| compound | space group | experiment | functional | remark | formation energy [eV per atom] |
|---|---|---|---|---|---|
| VFeGa | I4mm, no. 107 | - | DFT (PBEsol) | - | -0.25 |
| Sc2GeS | R-3m, no. 166 | - | DFT (r2SCAN) | - | -1.55 |
| TaPd8 | I4/mmm, no. 139 | - | DFT (PBEsol) | - | -0.34 |
| BaInAgSSe2 | Cmcm, no. 63 | - | MACE-MPA-0 (machine-learned potential) | - | -0.90 |
| Ti2WAl | P4/mmm | - | hybrid DFT (HSE06) | doubtful: it includes the strain energy of another functional's geometry | -0.30 |
| MgRhCoSi | F-43m, no. 216 | - | DFT (LDA) | doubtful: it includes the strain energy of another functional's geometry | -0.57 |
| SrMg2Ag2Sn2 | R-3m | - | SCAN+rVV10 | doubtful: it includes the strain energy of another functional's geometry | -0.44 |
| Tl2CSe2S | Cc, no. 9 | - | LAK | doubtful: it includes the strain energy of another functional's geometry | -0.12 |
| La6InSn2 | P-62m | - | DFT (r2SCAN) | - | -0.63 |
| RhMnSe4 | P2/m, no. 10 | - | rev-vdW-DF2 | - | -0.42 |
| Zr2Al3 | P4/m, no. 83 | Zr2Al3 (Fdd2): formation enthalpy -270 kJ/mol (Knudsen effusion) | DFT (r2SCAN) | - | -0.53 |
| La2Rh2In | Cmce, no. 64 | - | SevenNet-l3i5 (machine-learned potential) | doubtful: it relaxed to a cell whose proportions differ from the given one's by over 8% | -0.75 |
| In2AsSb | Pmc21, no. 26 | - | DFT (r2SCAN) | - | -0.29 |
| Zr4Cu3AuAlGa3 | R3m, no. 160 | - | MACE-MPA-0 (machine-learned potential) | - | -0.35 |
| Cs2SrPb2Se4 | C2/m, no. 12 | - | r2SCAN+rVV10 | doubtful: it includes the strain energy of another functional's geometry | -1.28 |
| LaAlSiO5 | C2/c, no. 15 | - | DFT (PBEsol) | - | -3.24 |
| CrFe2Rh3 | Cmmm, no. 65 | - | DFT (PBEsol) | doubtful | -0.04 |
| Cd5HgS3Se3 | Cm | - | DFT (r2SCAN) | - | -0.67 |
| Ca3Lu4O9 | R3, no. 146 | - | SevenNet-l3i5 (machine-learned potential) | - | -3.34 |
| ZrCr2Al4 | I4/mmm, no. 139 | - | hybrid DFT (HSE06) | doubtful: it includes the strain energy of another functional's geometry | 0.00 |
| BaMgAsH | P3m1 | - | DFT (r2SCAN) | - | -1.00 |
| Sc4O | Cmce, no. 64 | - | DFT (r2SCAN) | doubtful: it includes the strain energy of another functional's geometry | -1.25 |
| CsRbH2Br4 | I422, no. 97 | - | rSCAN | doubtful: it includes the strain energy of another functional's geometry | -1.26 |
| Tl2SeBr6 | I4/m | - | DFT (LDA) | doubtful: it includes the strain energy of another functional's geometry | -0.78 |
| Sc2CuC2 | C2/m, no. 12 | - | MACE-MPA-0 (machine-learned potential) | - | -0.21 |
| HfTiN2 | P63/mmc | - | DFT (PBEsol) | - | -1.86 |
| Ca3YZr2N6 | C2/m | - | r2SCAN+D3(BJ) | - | -1.67 |
| CsMo3S3 | P63/m, no. 176 | - | DFT (LDA) | doubtful: it includes the strain energy of another functional's geometry | -1.03 |
| Pb4SnSSe4 | I4/m, no. 87 | - | DFT (PBEsol) | - | -0.51 |
| Ba3SrSi8 | P-3m1, no. 164 | - | DFT (PBEsol) | - | -0.43 |
| RuSbP | Pmn21, no. 31 | - | DFT (PBEsol) | - | -0.42 |
| TaPd2Zn | P4/mmm, no. 123 | - | DFT (r2SCAN) | - | -0.45 |